Computed values

Within rev-vdW-DF2, Ag2SnCl6 (silver tin chloride) in R-3, rhombohedral (under biaxial strain of -1% in the (0001) plane) is found to have a strain energy per atom of 1.149 meV per atom and a mean in-plane stress σ∥ (positive = tensile) of -0.602 GPa.
ScGe2BiTe5 in P3m1, trigonal (under biaxial strain of -2% in the (0001) plane) was studied in evGW0@r2SCAN, where its computed energy band gap equals 0.9 eV.
NaBa3Ta2O9 (sodium barium tantalum oxide) in P-3m1, trigonal (applied [1-100]–[11-20] shear of +1.8%) was studied in HSE06 hybrid DFT, where its computed energy band gap equals 0.0 eV.
Within MS-PBEl, NiRh2S4 (nickel rhodium sulfide) in Fd-3m, cubic is found to have a computed energy band gap of 0.0 eV.
Bi2SbTe3 in P-3m1 (-4.5% uniaxial strain along [0001]) was studied in PET-OMat-S+D3(BJ) (machine-learned potential), where its mean atomic volume equals 33 Å³ per atom.
the Ta-Fe-Ir-Ni compound TaFeIrNi in Pmmm, orthorhombic was studied in PET-OMat-S (machine-learned potential), where its E_form equals -0.4 eV/atom.
Within DFT (PBEsol), Ce2FeGe4 in Amm2 (+1% uniaxial strain along [100]) is found to have a longest Fe–X distance (X = first-shell neighbor) of 2.334 Å and a mean transverse normal strain of -0.234 %.
K2ZrTiO6 in Cm (-0.8% uniaxial strain along [100]) was studied in r2SCAN meta-GGA, where its electron band mass equals 1.69 m_0.
Within TM, MoCo2Al in Fm-3m is found to have a N(E) within ~0.2 eV of EF of 0.642 states/eV per atom, a mean Fermi velocity ⟨vF⟩ of 2.871 10⁵ m/s, a near-EF spin polarization of 86.23 % and a largest atomic spin magnetic moment of 1.231 μB.
Within DFT (PBEsol), MgLa4Ag2Zn in R-3m is found to have a N(E) within ~0.2 eV of EF of 1.119 states/eV per atom.
Sn2TiS6 (tin titanium sulfide) in P-31m, trigonal was studied in optPBE-vdW (remark: without LO-TO splitting), where its highest-frequency Γ mode without LO–TO splitting equals 319 cm^-1.
Within r2SCAN meta-GGA, Fe2PtNi3 in P4/mmm (-0.8% biaxial strain in the (001) plane) is found to have a total magnetic moment per atom of 1.3 μ_B/atom.
ZrSnTe4 (zirconium tin telluride) in Cmc21, orthorhombic (+0.75% [010] uniaxial strain) was studied in rev-vdW-DF2, where its strain energy per atom equals 0.114 meV per atom and its applied uniaxial stress (σ > 0 for tension) equals 0.168 GPa.
Fe7Sn7F34 (iron tin fluoride) in C2/m, monoclinic (in the unit cell of Fe7Pb7F34) was studied in DFT (PBEsol), where its total magnetic moment per atom equals 0.7 μ_B/atom.
Within HSE06 hybrid DFT, the Hf-Ru-Au compound Hf8Ru3Au in P4/mmm, tetragonal is found to have a mean atomic volume of 19 Å³ per atom.
Within rev-vdW-DF2, ordered GaTe0.25S0.75 in Pm, monoclinic (ordered, space group P1, 39% unlike pairs) is found to have a mean atomic volume of 24 Å³ per atom.
AuCl3 in P21/c (-0.5% biaxial strain in the (001) plane) was studied in HSE06+D3, where its computed energy band gap equals 2.6 eV.
Within rev-vdW-DF2, Bi2Sb2STe5 in P2/m, monoclinic ((001) biaxial strain, ε∥ = +1.5%, ε⊥ = 0) is found to have a strain energy per atom of 3.828 meV per atom and a mean in-plane stress σ∥ (positive = tensile) of 1.238 GPa.
Cu2ZnSiS2Se2 in Fmm2 (at 8 GPa) was studied in HSE06 hybrid DFT, where its electron band mass equals 0.22 m_0.
the Nb-W-Mo-Co compound NbW2Mo3Co7 in R3m, rhombohedral (under biaxial strain of -2.4% in the (0001) plane) was studied in PBEsol+DMFT, where its computed energy band gap equals 0.0 eV.
Within DFT (PBEsol), the Mg-Tl compound Mg7Tl in P-6m2, hexagonal is found to have an E_form of 0.0 eV/atom.
the Mo-Co compound Mo2Co in I4/mcm, tetragonal was studied in SevenNet-0 (machine-learned potential), where its C44 equals 34.86 GPa, its Poisson's ratio (Voigt–Reuss–Hill average) equals 0.424, its longitudinal sound velocity vl (polycrystalline) equals 5.346 km/s, its polycrystalline transverse sound velocity equals 1.946 km/s and its θD from elastic constants equals 271.6 K.
Within DFT (PBEsol), Ce4Pt3AuIn2 in Amm2 is found to have a minimum optical phonon frequency ω_min at the Γ point (imaginary modes negative) of 53.64 cm^-1.
Within r2SCAN+D3(BJ), KMnAs (potassium manganese arsenide) in P4/nmm, tetragonal (in the unit cell of BaMnAs) is found to have a N(E) within ~0.2 eV of EF of 0.630 states/eV per atom, a near-EF spin polarization of 8.90 % and a largest atomic spin magnetic moment of 3.272 μB. Experiment gives unstrained KMnAs (P4/nmm) an ordered moment of 4.03 μB (for Mn, at 14 K, by neutron diffraction).